Computed values

## rock-salt NbC [Fm-3m]
r²SCAN results
V/N: 11.3 Å³ per atom
experiment: volume = 11.16 Å³/atom (diffraction)

## B20 AlPt
PW91 results
V/N: 14.8 Å³ per atom

## wurtzite ZnO, (0001) in-plane biaxial strain of -0.5%
PW91 results
V/N: 12.3 Å³ per atom
experiment: unstrained ZnO (P63mc): volume = 11.90 Å³/atom (298 K, diffraction)

## B2 ZrRu [Pm-3m]
PBE+SOC results
V/N: 17.5 Å³ per atom
experiment: volume = 17.21 Å³/atom (diffraction)

## La4O4SeS [C2/m]
PET-OMAD-S (machine-learned potential) results
V/N: 20.0 Å³ per atom

## ordered Sc0.5Ga0.5N [P3m1]
LDA results
V/N: 12.5 Å³ per atom

## full-Heusler SnNi2Ti
MS2 results
V/N: 13.8 Å³ per atom
experiment: volume = 14.11 Å³/atom (diffraction)

## AlB2-type YB2, at 4 GPa
GGA-PBEsol results
V/N: 11.6 Å³ per atom
experiment: YB2 (P6/mmm) at ambient pressure: volume = 11.98 Å³/atom (diffraction)

## ScCuO2 [R-3m]
PW91 results
V/N: 11.0 Å³ per atom
experiment: ScCuO2 (P63/mmc): volume = 12.79 Å³/atom (300 K, diffraction)

## T2-Al2MgC2, +1% strain applied along the [11-20] axis
GGA-PBE results
V/N: 11.6 Å³ per atom
experiment: unstrained Al2MgC2 (P-3m1): volume = 11.49 Å³/atom (298 K, diffraction)

## Zr2CN [R-3m]
rev-vdW-DF2 results
V/N: 12.5 Å³ per atom

## layered CoLiO2
PBEsol+U results
V/N: 7.8 Å³ per atom
experiment: volume = 8.06 Å³/atom (diffraction)

## TaZrC2 [P4/nmm], 2:2 superlattice
PET-OMat-S (machine-learned potential) results
V/N: 12.1 Å³ per atom

## delta′-NbN [P63/mmc], at 12 GPa
RPBE results
V/N: 10.7 Å³ per atom
experiment: NbN (P63/mmc) at ambient pressure: volume = 10.55 Å³/atom (diffraction)

## zinc-blende BeSe
r²SCAN results
V/N: 17.2 Å³ per atom

## HfVWC2 [R3m]
GGA-PBEsol results
V/N: 11.8 Å³ per atom

## YVO4 [I41/amd]
GGA-PBE results
V/N: 13.6 Å³ per atom
experiment: volume = 13.28 Å³/atom (diffraction)

## RuOs3Al8 [Immm]
GGA-PBEsol results
V/N: 13.8 Å³ per atom

## wurtzite InN [P63mc], (0001) in-plane biaxial strain of +1.5%
GGA-PBEsol results
V/N: 15.7 Å³ per atom
experiment: unstrained InN (P63mc): volume = 15.39 Å³/atom (diffraction)

## Ni3ZnN [Pm-3m]
PBE+rVV10L results
V/N: 10.6 Å³ per atom

## 211 MAX phase AlNb2C, +3.6% strain applied along the [0001] axis
GGA-PBE results
V/N: 14.9 Å³ per atom

## Mg8Si3Ge [Pm-3m]
GGA-PBEsol results
V/N: 21.2 Å³ per atom

## Sc2BSi2 [I4/mmm]
r²SCAN results
V/N: 18.6 Å³ per atom

## cubic SrF2 [Fm-3m], (001) in-plane biaxial strain of -0.8%
PBE+D3(BJ) results
V/N: 16.2 Å³ per atom
experiment: unstrained SrF2 (Fm-3m): volume = 16.26 Å³/atom (diffraction)